Sn4TiS5Se5, nanosheet by GGA-PBEsol (remark: doubtful: it relaxed to a cell whose proportions differ from the given one's by over 8%) => electron affinity 5.71 eV
Al5Ni3Co2 (C2/m) by MACE-MPA-0 (machine-learned potential) => shear modulus (Hill average) 81.31 GPa, Young's modulus (Hill average) 211.3 GPa, Poisson's ratio (Hill average) 0.299, longitudinal speed of sound in a polycrystal 6.876 km/s, transverse speed of sound in a polycrystal 3.679 km/s, elastic Debye temperature 536.5 K
GaZnAg, slab model of the (11-20) surface, about 9 Å thick, with Au for the outermost Ag by GGA-PBEsol => mean distance to the nearest neighbour 2.629 Å, height between the outermost atoms 7.440 Å, distance from a replaced site to the nearest atom of the rest of the film 2.599 Å
AgPd2RhMg4 (R-3m), neutral Pd-site vacancy (V(Pd)), 32-atom cell, from the pure elements by OFR2 (remark: doubtful: it includes the strain energy of another functional's geometry) => defect formation energy 1.55 eV
Cu6Pt(101) (I4/mmm), 8.0 Å film by GGA-PBEsol => work function 4.70 eV
Cu2YMg4 (R-3m), neutral Y-site vacancy (V(Y)), 28-atom cell by r2SCAN+SOC => density of states within about 0.4 eV of the Fermi level 0.437 states/eV per atom
ZrSe2 (P63mc), nanosheet, 4 layers by HSE06+D3 (remark: doubtful) => electron affinity 5.12 eV; vs measured: ZrSe2 (P-3m1): electron affinity = 5.02 eV ((001) face, photoemission threshold minus known band gap)
InSb (P42/mnm) by LDA => calculated band gap 0.00 eV; vs measured: InSb (cubic, F-43m): band gap = 0.18 eV (300 K)
Al6NiFe5(010) (Cmmm), 12.1 Å film by GGA-PBEsol => calculated band gap 0.00 eV
Pt7Rh3 (C2/m) by r²SCAN => lattice constant a 14.06 Å, lattice constant b 3.902 Å, lattice constant c 5.511 Å, density 18.76 g/cm³, mean distance to the nearest neighbour 2.737 Å, β of the conventional cell 101.4 °
AuFr5Br4 (I4/mmm) by GGA-PBEsol => mean electron mass 0.41 m_e
ilmenite-type ZnGeO3, Pt atom occupying a Zn lattice site (Pt(Zn)), 1 in 8 by r²SCAN => calculated widest gap near the Fermi level 0.946 eV, calculated gap between filled and empty levels 0.946 eV
ScSbTe (I4/mmm), neutral Sb vacancy, 30-atom cell, from the pure elements by r2SCAN-L (remark: doubtful: it includes the strain energy of another functional's geometry) => defect formation energy -0.83 eV
Pd2Ta (Immm) by mBEEF => density of states within about 0.2 eV of the Fermi level 0.567 states/eV per atom, mean Fermi velocity 5.249 10⁵ m/s
Si5C7 (Pm), Al atom occupying a Si lattice site (Al(Si)) (site 5 of 5), 1 in 20 by r2SCAN+D3(BJ) => calculated widest gap near the Fermi level 0.533 eV, calculated gap between filled and empty levels 0.000 eV
Zn5S2SeTe2(100) (I-4m2), 6.1 Å film by HISS (remark: doubtful: it includes the strain energy of another functional's geometry) => surface energy 0.40 J/m2
Zn4Y3Sr (P4/mmm), La atom occupying a Sr lattice site (La(Sr)), 1 in 4 by r2SCAN+SOC (remark: doubtful: it includes the strain energy of another functional's geometry) => substitution energy -0.41 eV
Rh3TiZr2(001) (Immm), 7.3 Å film by HSE => calculated band gap 0.00 eV
Hg4MgTe5(010) (R3m), 9.2 Å film by AM05 (remark: doubtful: it includes the strain energy of another functional's geometry) => surface energy 0.21 J/m2
Nb4Ni2S8TeSe3 (P1) by rVV10 => bulk modulus 41 GPa
GaIn6ScN8 (Pm), neutral N-site vacancy (V(N)) (site 7 of 8), 32-atom cell, from the pure elements by r²SCAN (remark: doubtful: it includes the strain energy of another functional's geometry) => defect formation energy 2.53 eV
SnGe5Te6 (Pm), neutral Te-site vacancy (V(Te)) (site 1 of 4), 24-atom cell by r²SCAN => mean outward shift of the defect site's first shell of neighbours -0.639 Å, largest shift of a host atom 3.414 Å
layered perovskite ZnK2F4, neutral interstitial O (O(i)), 35-atom cell, from the pure elements by GGA-PBEsol => defect formation energy 2.29 eV
Al4Ir5Ta (P4/mmm) by HSE => density of states within about 0.4 eV of the Fermi level 0.152 states/eV per atom